1. rhombohedral BeZn4S4Te (space group R3m, #160): hybrid DFT (HSE06) mean atomic volume 20 Å3/atom
2. cubic V2MoCr (space group Fm-3m, #225), -0.75% [110] uniaxial strain: DFT (LDA) mean atomic volume 13 Å3/atom
3. 3R-molybdenum diselenide (space group R3m, #160), +1.5% [1-100] uniaxial strain: GFN1-xTB (tight binding) mean atomic volume 20 Å3/atom
4. MgScZnSn (space group F-43m): hybrid DFT (HSE06) mean atomic volume 21 Å3/atom
5. CrB-type YGe, biaxial ε_∥ = -0.8%, (001) plane: rSCAN mean atomic volume 22 Å3/atom
6. rhombohedral SrCd2As2 (space group R-3m, #166): PET-MAD-S 1.6 (machine-learned potential) mean atomic volume 28 Å3/atom
7. RbZnSb (space group P-6m2): DFT (PBEsol) mean atomic volume 33 Å3/atom
8. tetragonal YScCuAg (space group P4mm, #99): DFT (PBEsol) mean atomic volume 20 Å3/atom
9. orthorhombic MoPt3 (space group Pmmm, #47): EAM (force field) mean atomic volume 15 Å3/atom
10. Cs2SrSn2Se2S2 (space group C2/m): DFT (LDA) mean atomic volume 31 Å3/atom
11. orthorhombic PtAu2Cu (space group Cmmm, #65): DFT (r2SCAN) mean atomic volume 16 Å3/atom
12. cubic germanium telluride (space group Fm-3m, #225): DFT (LDA) mean atomic volume 25 Å3/atom; vs experimental value: volume 27.16 Å³/atom (diffraction)
13. rhombohedral Cd3Zn2S5 (space group R3m, #160): DFT (LDA) mean atomic volume 22 Å3/atom
14. Cu2SnTe3 (space group Imm2), -1.6% biaxial strain in the (001) plane: PET-MAD-S 1.6 (machine-learned potential) mean atomic volume 28 Å3/atom
15. trigonal Sn7Ge3Si2 (space group P3m1, #156): GFN1-xTB (tight binding) mean atomic volume 29 Å3/atom
16. SrYGa2 (space group Amm2): WC mean atomic volume 26 Å3/atom
17. cubic PbZn3S4 (space group P-43m, #215): MACE-MPA-0 (machine-learned potential) mean atomic volume 24 Å3/atom
18. HfRu4Zn2Ge (space group P4/mmm): AM05 mean atomic volume 14 Å3/atom
19. rhombohedral ZnAl4As4S (space group R3m, #160), biaxial ε_∥ = +1.6%, (0001) plane: PET-OMat-S (machine-learned potential) mean atomic volume 24 Å3/atom
20. RbSnP (space group R3m): PBEsol+D3 mean atomic volume 30 Å3/atom
21. Ba2ZrTiSe6 (space group Fm-3m): MACE-MPA-0 (machine-learned potential) mean atomic volume 28 Å3/atom
22. LaTi2InC (space group P4/mmm): hybrid DFT (HSE06) mean atomic volume 20 Å3/atom
23. monoclinic aluminum telluride (space group Cm, #8): DFT (LDA) mean atomic volume 31 Å3/atom
24. cubic ZrNiCuAl (space group F-43m, #216): PET-OMAD-S (machine-learned potential) mean atomic volume 14 Å3/atom
25. tetragonal MgYScCo2 (space group I-4m2, #119): HISS mean atomic volume 18 Å3/atom
26. cubic WPdNi4 (space group F-43m, #216): DFT (PBEsol) mean atomic volume 12 Å3/atom
27. trigonal HfMoS3Te (space group P3m1, #156): rVV10 mean atomic volume 22 Å3/atom
28. MgMnO2 (space group P4/mmm): DFT (r2SCAN) (remark: not the ground state) mean atomic volume 10 Å3/atom
29. Hg4Zn4Se5S3 (space group P1): Stillinger-Weber (force field) mean atomic volume 24 Å3/atom
30. trigonal Sc2Se (space group P-3m1, #164): MACE-MPA-0 (machine-learned potential) mean atomic volume 23 Å3/atom
31. In2GaP3 (space group I-4m2): DFT (PBEsol) mean atomic volume 24 Å3/atom
32. tetragonal NaGaSnO4 (space group I-4, #82): MS1 mean atomic volume 16 Å3/atom